Simulation summary

With DFT (r2SCAN), we obtain for Sr2Ir2GaSi (P4mm) an atomic volume of 23.2 Å^3/atom.
With MS2, we obtain for Al4NPAs2 (P-42m) an atomic volume of 18.4 Å^3/atom.
Calculations on K2O (Pnma) with PET-MAD-S 1.6 (machine-learned potential) yield an atomic volume of 20.0 Å^3/atom. In experiments on K2O (Fm-3m), the volume is 22.22 Å³/atom (diffraction).
Calculations on VCo3S4 (P-43m) with MACE-MPA-0 (machine-learned potential) yield an atomic volume of 16.6 Å^3/atom.
Calculations on Ti2AuNi3Al2 (P-4m2) with r²SCAN-L yield an atomic volume of 13.6 Å^3/atom.
Calculations on Ti3BC3 (P4/mmm) with MS-B86bl yield an atomic volume of 10.0 Å^3/atom.
Calculations on Al2RuPd (Fm-3m) with r²SCAN-L yield an atomic volume of 13.7 Å^3/atom.
With PET-OMAD-S (machine-learned potential), we obtain for lithium niobate-type magnesium titanate (-1.5% uniaxial deformation along [0001]) an atomic volume of 10.1 Å^3/atom. Experimentally, unstrained MgTiO3 (R-3) has a volume of 10.25 Å³/atom (diffraction).
Calculations on wurtzite magnesium selenide (biaxially strained by -1.5% in the (10-10) plane) with DFT (r2SCAN) yield an atomic volume of 25.9 Å^3/atom.
With MACE-MPA-0 (machine-learned potential), we obtain for Sr2PtAl (R3m) (+2% uniaxial strain along [11-20]) an atomic volume of 34.2 Å^3/atom.
Calculations on HfTi3Al2 (P-3m1) with DFT (PBEsol) yield an atomic volume of 16.9 Å^3/atom.
Calculations on Pb3SnO6 (R-3) (1.5 GPa) with WC yield an atomic volume of 14.1 Å^3/atom.
With SCAN+rVV10, we obtain for FrFeF6 (R-3) an atomic volume of 16.2 Å^3/atom.
Calculations on Ba2RuH6 (Fm-3m) with DFT (PBEsol) yield an atomic volume of 13.9 Å^3/atom.
With DFT (PBEsol), we obtain for Nb6SnBi (Pm-3) an atomic volume of 18.5 Å^3/atom.
Calculations on CdSiN2 (I-42d) with DFT (PBEsol) yield an atomic volume of 11.8 Å^3/atom.
With hybrid DFT (HSE06), we obtain for MgSnBr6 (R-3) an atomic volume of 29.2 Å^3/atom.
With PET-OMAD-S (machine-learned potential), we obtain for TiO2 (titanium dioxide) (Pna2_1) (-1% uniaxial deformation along [010]) an atomic volume of 24.1 Å^3/atom. When unstrained TiO2 (P42/mnm) is measured, the volume is 10.41 Å³/atom (diffraction).
With BLYP, we obtain for chalcopyrite magnesium silicon phosphide an atomic volume of 21.9 Å^3/atom. Experiment gives it a volume of 20.65 Å³/atom (diffraction).
With hybrid DFT (HSE06), we obtain for ZnPb3S4 (C2/m) (remark: doubtful: it relaxed to a cell whose proportions differ from the given one's by over 8%) an atomic volume of 26.0 Å^3/atom.
Calculations on Ba2TiFeO6 (Fm-3m) with DFT (r2SCAN) yield an atomic volume of 12.5 Å^3/atom.
With SCAN+rVV10, we obtain for Ga5P3Se3 (Pmm2) an atomic volume of 22.1 Å^3/atom.
Calculations on Hf4AgN2S (P-6m2) with BEEF-vdW yield an atomic volume of 15.4 Å^3/atom.
Calculations on rock-salt InAs (Fm-3m) (-3% uniaxial strain along [110]) with hybrid DFT (HSE06) yield an atomic volume of 22.7 Å^3/atom. As measured, unstrained InAs (F-43m) has a volume of 27.79 Å³/atom (diffraction).
Calculations on Y2BiO2 (I4/mmm) with PET-OMat-S (machine-learned potential) yield an atomic volume of 20.5 Å^3/atom.
Calculations on MgHgSeTe (Cm) with DFT (PBEsol) yield an atomic volume of 30.7 Å^3/atom.
With hybrid DFT (HSE06), we obtain for Ge5Si3 (R3m) an atomic volume of 21.8 Å^3/atom.
With DFT (PBEsol), we obtain for MgN6 (magnesium azide) (Fddd) (remark: doubtful: two programs disagree under PBEsol) an atomic volume of 18.3 Å^3/atom.
Calculations on ScSnSbTe4 (R3m) (+2% uniaxial strain along [0001]) with SCAN+rVV10 yield an atomic volume of 31.7 Å^3/atom.
Calculations on BaLaNO (R3m) (biaxially strained by +0.5% in the (10-10) plane) with ωB97X yield an atomic volume of 20.5 Å^3/atom.
Calculations on C3Si7 (I-4m2) with GFN1-xTB (tight binding) yield an atomic volume of 15.6 Å^3/atom.
Calculations on CaBeSi2As4 (I-4) with DFT (PBEsol) yield an atomic volume of 22.6 Å^3/atom.